Formula & Symmetry & Case & Functional & Remark & Result & experiment \\
\hline
β-tin silicon & - & (001)-oriented surface, d$_{slab}$ = 4.6 Å & DFT-r2SCAN & doubtful: it includes the strain energy of another functional's geometry & surface energy per unit area 0.91 J m-2 & Si (Fd-3m): surface energy 1.24 J/m² (single crystal, solid-vapour) \\
InGa$_2$Al$_2$As$_5$ & R3m, rhombohedral & (11$\bar{2}$0)-oriented surface, d$_{slab}$ = 4.1 Å & DFT-PBE & - & electron affinity 3.62 eV & - \\
Hf$_2$TiSnS$_8$ & Cm, monoclinic & sheet, 2-layer slab & DFT-r2SCAN & doubtful & ionization potential 6.59 eV & - \\
WMo$_6$ & C2/m, monoclinic & (100)-oriented surface, d$_{slab}$ = 9.0 Å & revPBE & - & electronic DOS in a window of about ±0.2 eV centered on the Fermi energy 0.824 states/eV per atom & - \\
Ta$_5$NbN$_6$ & P$\bar{6}$2m, hexagonal & (10$\bar{1}$0)-oriented surface, d$_{slab}$ = 9.0 Å & DFT-PBEsol & - & work function 4.69 eV & - \\
HfZrN$_2$ & P$\bar{6}$m2, hexagonal & (11$\bar{2}$0)-oriented surface, d$_{slab}$ = 4.7 Å & DFT-PBEsol & - & work function 3.75 eV & - \\
PbCdSSe & R3m & (11-20) surface, 4.2 Å film & r2SCAN+rVV10 & - & electron affinity 3.34 eV & - \\
perovskite yttrium chromite & - & - & DFT-PBE & not the ground state & total magnetic moment per atom 0.60 μ_B/atom & - \\
defect chalcopyrite cadmium aluminum selenide & - & neutral vacant Al site (VAl) (site 1 of 2), vs. pure elements, 35 atoms/cell & DFT-PBEsol & - & E$_{form}$ 4.09 eV & - \\
WO$_2$ (tungsten dioxide) & P6$_3$/mmc, hexagonal & sheet, layer number N = 1 & rev-vdW-DF2 & - & energy of cleavage 0.31 J m-2 & - \\
InGaNAs & P3m1, trigonal & (11$\bar{2}$0)-oriented surface, d$_{slab}$ = 7.2 Å & r2SCAN+D3(BJ) & doubtful: it includes the strain energy of another functional's geometry & surface energy per unit area 0.03 J m-2 & - \\
La & - & (0001) film, about 9 Å thick, with Sc for the outermost La & DFT-PBE & doubtful: the average over energy may be far from the value at the Fermi level itself, and can even change the other way & electronic DOS in a window of about ±0.2 eV centered on the Fermi energy 3.381 states/eV per atom & - \\
Cs$_2$RbI$_3$ & I4/mmm, tetragonal & (110)-oriented surface, d$_{slab}$ = 15.1 Å & DFT-PBEsol & - & ionization potential 5.51 eV & - \\
ZrSi2 & Fddd & - & DFT-PBEsol & - & a-axis length 5.063 Å; cell parameter along the b axis 8.588 Å; lattice constant c 8.946 Å; volumetric mass density 5.034 g cm⁻³; mean NN distance 2.647 Å; shortest interatomic distance 2.622 Å & ZrSi2 (C49, Cmcm): density 4.878 g/cm³ (X-ray) \\
CdGa$_4$As$_4$Se & Cm, monoclinic & substitutional Zn on the Ga site (ZnGa) (site 2 of 4), 1 out of 12 & DFT-PBE & doubtful & substitutional energy 0.69 eV & - \\
Ta$_2$As$_3$P & Cm, monoclinic & (010)-oriented surface, d$_{slab}$ = 6.7 Å & DFT-PBEsol & - & surface energy per unit area 1.92 J m-2 & - \\
TaC (tantalum carbide) & F$\bar{4}$3m, cubic & (110)-oriented surface, d$_{slab}$ = 6.8 Å & r2SCAN+SOC & - & ionization potential 4.32 eV & - \\
TiGeSi & Fdd2, orthorhombic & (100)-oriented surface, d$_{slab}$ = 4.9 Å & DFT-r2SCAN & - & electronic DOS in a window of about ±0.2 eV centered on the Fermi energy 0.463 states/eV per atom & - \\
ScAu$_2$ & I4/mmm, tetragonal & - & DFT-PBE & - & electronic DOS in a window of about ±0.2 eV centered on the Fermi energy 0.350 states/eV per atom; ⟨v$_F$⟩ 5.812 10⁵ m/s & - \\
Li$_4$NF & I4$_1$/a, tetragonal & (001)-oriented surface, d$_{slab}$ = 4.9 Å & DFT-HSE06 & - & electron affinity 1.50 eV & - \\
Cu2SnBi & P-6m2 & neutral Bi-on-Cu antisite, 32-atom cell & DFT-PBE & - & electronic DOS in a window of about ±0.4 eV centered on the Fermi energy 0.335 states/eV per atom & - \\
IrAl & P3m1, trigonal & neutral vacant Al site (VAl) (site 3 of 4), (0001) biaxial strain ε = -3%, 32-atom cell, Ir-rich limit & PET-MAD-S 1.6 (machine-learned potential) & - & E$_{form}$ 0.72 eV & - \\
HoS & Fm-3m & (110) surface, 3.9 Å film & DFT-PBE & doubtful & electronic DOS in a window of about ±0.2 eV centered on the Fermi energy 1.978 states/eV per atom & - \\
cubic indium arsenide & F$\bar{4}$3m, cubic & - & PET-OMat-S (machine-learned potential) & - & VRH shear modulus G 26.13 GPa; Hill Young's modulus E$_H$ 66.55 GPa; C11 72.16 GPa; C12 37.37 GPa; C44 34.33 GPa; Poisson's ratio (Voigt–Reuss–Hill average) 0.274 & shear modulus 30.5 GPa (isotropic average), Young's modulus 74 GPa, C11 83.4 GPa (cubic, single crystal, 298 K), C12 45.26 GPa (single crystal, 293 K), C44 39.59 GPa (zinc blende, 300 K), Poisson's ratio 0.282 (isotropic average of measured elastic constants) \\
Al$_4$PAs$_2$Sb & P3m1, trigonal & (11$\bar{2}$0)-oriented surface, d$_{slab}$ = 10.2 Å & vdW-DF-cx & - & electron affinity 3.76 eV & - \\
Zn3SiGe2N6 & C2/m & neutral Zn vacancy (site 2 of 2), 36-atom cell & DFT-HSE06 & - & theoretical largest gap near E$_F$ 2.777 eV; theoretical electronic gap between occupied and empty levels 0.000 eV & - \\
β-BiI & C2/m & Si substituting for Bi (3-fold site), 1 in 12 & PBEsol+D3(BJ) & doubtful & net magnetic moment of the simulation cell (spin only) 0.500 Bohr magnetons; max. atomic spin moment m$_s$ 0.231 Bohr magnetons & - \\
Ta2WMo2C5 & P3m1 & Bi substituting for W, 1 in 4 & PET-OMat-S (machine-learned potential) & - & substitutional energy 7.68 eV & - \\
vacancy-ordered double perovskite cesium hexachlorostannate & Fm$\bar{3}$m, cubic & (111)-oriented surface, d$_{slab}$ = 6.0 Å & DFT-PBEsol & - & electron affinity 3.87 eV & - \\
Sc$_3$AlInN$_5$ & Cm, monoclinic & - & DFT-PBE & - & average electron effective mass 0.51 m0 & - \\
RuZr & - & (110) film, about 11 Å thick, with Mo for the outermost Ru & DFT-PBEsol & - & mean NN distance 2.795 Å; separation of the outermost nuclei along the surface normal 9.204 Å; distance from a substituent to the closest unsubstituted atom of the slab 2.797 Å & - \\
Ti$_4$Fe$_5$CoGa$_2$ & Amm2, orthorhombic & - & DFT (LDA) & doubtful: it includes the strain energy of another functional's geometry & ΔE$_{mix}$ vs. P63/mmc Ti$_2$Fe$_3$Ga and P63/mmc Ti$_2$Co$_3$Ga 12.94 meV/atom & - \\